First-principles data

At the CHGNet 0.3.0 (machine-learned potential) level, Ba2BiTaO6 (R-3) shows an average volume per atom of 16.3 Å³ per atom. At the DFT (LDA) level, trinickel tetrasulfide (Ni<sub>3</sub>S<sub>4</sub>) (Fd-3m) (external pressure of 12 GPa) shows an average volume per atom of 13.0 Å³ per atom. Experimentally, Ni3S4 (Fd-3m) at ambient pressure has a volume of 15.10 Å³/atom (diffraction). According to r2SCAN+D3(BJ), C20H16Br4FeS8Se8 (P-1) has an average volume per atom of 15.7 Å³ per atom. According to DFT-PBEsol, Cd<sub>2</sub>Pb<sub>4</sub>Se<sub>3</sub>S<sub>3</sub> (P1) has an average volume per atom of 25.1 Å³ per atom. According to PET-OMat-S (machine-learned potential), stannite copper zinc silicon sulfide (biaxially strained by +0.8% in the (110) plane) has an average volume per atom of 18.5 Å³ per atom. In experiments on unstrained Cu2ZnSiS4 (Pmn21), the volume is 18.26 Å³/atom (296 K, diffraction). According to DFT-PBEsol, InB3N4 (Amm2) (+1.5% biaxial strain in the (010) plane) has an average volume per atom of 9.9 Å³ per atom. At the DFT-HSE06 level, Pt3ZnSb2 (Cmcm) shows an average volume per atom of 19.3 Å³ per atom. At the SG4 level, sulfur dioxide (SO<sub>2</sub>) (Ima2) shows an average volume per atom of 27.4 Å³ per atom. In the lab, SO2 (Aea2) shows a volume of 18.45 Å³/atom (143 K, diffraction). According to DFT-r2SCAN, CdVO3 (I4/mcm) has an average volume per atom of 10.6 Å³ per atom. When CdVO3 (Pnma) is measured, the volume is 13.39 Å³/atom (diffraction). At the DFT-HSE06 level, PbBi<sub>2</sub>HfO<sub>6</sub> (R3) shows an average volume per atom of 15.9 Å³ per atom. According to DFT-r2SCAN, InGaBi2 (P-4m2) has an average volume per atom of 35.3 Å³ per atom. At the DFT-PBEsol level, HNiOF (R3m) (parallel spins) shows an average volume per atom of 9.3 Å³ per atom. According to DFT-HSE06, Rb<sub>2</sub>HfClBr<sub>5</sub> (I4mm) (remark: doubtful: two programs disagree under PBEsol) has an average volume per atom of 35.1 Å³ per atom. According to PET-OMAD-S (machine-learned potential), copper aluminum diselenide (CuAlSe<sub>2</sub>) (R3m) has an average volume per atom of 21.4 Å³ per atom. Experiment gives CuAlSe2 (I-42d) a volume of 21.54 Å³/atom (diffraction). At the DFT-r2SCAN level, HfO2 (P42/nmc) shows an average volume per atom of 10.9 Å³ per atom. Measurements on HfO2 (P21/c) find a volume of 11.53 Å³/atom (diffraction). According to DFT-r2SCAN, PdCu<sub>2</sub>Si (I4/mmm) has an average volume per atom of 12.5 Å³ per atom. According to DFT (LDA), COTe (R3m) has an average volume per atom of 23.4 Å³ per atom. At the rev-vdW-DF2 level, Ni<sub>2</sub>Se<sub>3</sub> (R-3m) shows an average volume per atom of 17.3 Å³ per atom. According to DFT-r2SCAN, W<sub>3</sub>CrO<sub>12</sub> (Cm) (external pressure of 20 GPa) has an average volume per atom of 12.4 Å³ per atom. According to optB88-vdW, PdCu2Zn2 (R-3m) has an average volume per atom of 13.7 Å³ per atom. According to mBEEF, TiCuAl<sub>2</sub> (P4/mmm) has an average volume per atom of 14.4 Å³ per atom. At the EAM (force field) level, L11 PtCu (R-3m) (+0.8% biaxial strain in the (10-10) plane) shows an average volume per atom of 12.9 Å³ per atom. At the DFT-PBEsol level, CoIr<sub>2</sub>Si<sub>4</sub> (C2/m) shows an average volume per atom of 13.5 Å³ per atom. According to rev-vdW-DF2, W2Ti2Se3Te5 (P3m1) has an average volume per atom of 24.4 Å³ per atom. At the r2SCAN+D3(BJ) level, Si<sub>2</sub>HCl<sub>5</sub> (P2<sub>1</sub>/c) shows an average volume per atom of 26.1 Å³ per atom. According to MACE-MPA-0 (machine-learned potential), V2Nb7 (C2/m) (at 2 GPa) has an average volume per atom of 17.1 Å³ per atom. According to DFT-r2SCAN, CaAg<sub>6</sub>Sb<sub>2</sub> (P4/mmm) has an average volume per atom of 21.6 Å³ per atom. According to DFT-r2SCAN, Co<sub>3</sub>Pt<sub>4</sub>Cu<sub>5</sub> (P3m1) (uniaxial [11-20] strain of -1.5%) has an average volume per atom of 12.9 Å³ per atom. At the r2SCAN+SOC level, Pt<sub>2</sub>ZnSi<sub>2</sub> (P-3m1) (external pressure of 8 GPa) shows an average volume per atom of 14.9 Å³ per atom. At the MACE-MPA-0+D3(BJ) (machine-learned potential) level, Mg<sub>2</sub>Hg<sub>2</sub>STe<sub>3</sub> (P3m1) shows an average volume per atom of 32.0 Å³ per atom. At the PET-OMAD-S (machine-learned potential) level, CsRbNaAs (P63mc) (at 4 GPa) shows an average volume per atom of 30.4 Å³ per atom. At the DFT-HSE06 level, Pd<sub>3</sub>P<sub>2</sub>O<sub>8</sub> (P-1) shows an average volume per atom of 14.1 Å³ per atom.